Computed values

compound; symmetry; method; result; measured
SrLi4Ge3; P4/mmm; DFT-r2SCAN; "crystal density 3.315 g/cm3; mean nearest-neighbour distance 2.657 Å; unit cell dimension a 4.393 Å; mean bond length between the Li site and its 4 nearest neighbours 2.703 Å"; -
tetragonal Sn3C2; I-4m2; DFT-PBEsol; "crystal density 6.944 g/cm3; mean nearest-neighbour distance 2.209 Å; unit cell dimension a 3.042 Å; lattice parameter c 39.30 Å; d_avg (Sn site to first-shell neighbours) 2.609 Å"; -
tetragonal MoRh2Al3; P4/mmm; DFT-r2SCAN; "crystal density 7.655 g/cm3; mean nearest-neighbour distance 2.595 Å; unit cell dimension a 2.955 Å; lattice parameter c 9.504 Å; mean bond length between the Mo site and its 8 nearest neighbours 2.732 Å"; -
trigonal ordered In1.5Al1.5NAs2; P3m1; DFT-r2SCAN; "crystal density 4.970 g/cm3; mean nearest-neighbour distance 2.297 Å; unit cell dimension a 3.865 Å; lattice parameter c 19.45 Å; mean bond length between the N site and its 4 nearest neighbours 2.211 Å"; -
orthorhombic CaAg2GeO4; I222; DFT-r2SCAN; "crystal density 5.760 g/cm3; mean nearest-neighbour distance 1.988 Å; unit cell dimension a 6.069 Å; unit-cell parameter b 6.105 Å; lattice parameter c 6.107 Å; mean bond length between the Ca site and its 4 nearest neighbours 2.384 Å"; -
monoclinic In5BiSe9; Cm; r2SCAN+D3(BJ); "crystal density 6.282 g/cm3; mean nearest-neighbour distance 2.689 Å; unit cell dimension a 7.012 Å; unit-cell parameter b 11.87 Å; lattice parameter c 9.753 Å; conventional unit-cell parameter β 103.5 deg"; -
monoclinic Sb2AsTe; C2/m; DFT-PBEsol; "crystal density 6.827 g/cm3; mean nearest-neighbour distance 2.953 Å; unit cell dimension a 14.29 Å; unit-cell parameter b 8.588 Å; lattice parameter c 8.416 Å; conventional unit-cell parameter β 122.9 deg"; -
monoclinic ordered In0.5Ga0.5Al2NAs2; C2/m; DFT-r2SCAN; "crystal density 5.568 g/cm3; mean nearest-neighbour distance 2.329 Å; unit cell dimension a 5.932 Å; unit-cell parameter b 11.96 Å; lattice parameter c 5.942 Å; conventional unit-cell parameter β 118.6 deg"; -
tetragonal LaCo2Ge2; I4/mmm; DFT-PBEsol; "crystal density 8.074 g/cm3; mean nearest-neighbour distance 2.492 Å; unit cell dimension a 3.997 Å; lattice parameter c 10.35 Å; mean bond length between the La site and its 16 nearest neighbours 3.211 Å"; a = 4.11, c = 10.26 Å (powder X-ray diffraction)
monoclinic W2RhNi8; C2/m; DFT-r2SCAN; "crystal density 12.20 g/cm3; mean nearest-neighbour distance 2.494 Å; unit cell dimension a 13.03 Å; unit-cell parameter b 3.608 Å; lattice parameter c 5.621 Å; conventional unit-cell parameter β 104.3 deg"; -
tetragonal Rh2CoNiAl4; P4/mmm; DFT-r2SCAN; "crystal density 7.231 g/cm3; mean nearest-neighbour distance 2.505 Å; unit cell dimension a 4.149 Å; lattice parameter c 5.755 Å; mean bond length between the Rh site and its 8 nearest neighbours 2.566 Å"; -
Mo5RuGe2; P-4m2; DFT-r2SCAN; "crystal density 10.16 g/cm3; mean nearest-neighbour distance 2.518 Å; unit cell dimension a 4.908 Å; lattice parameter c 4.927 Å; mean bond length between the Mo site and its 14 nearest neighbours 2.856 Å"; -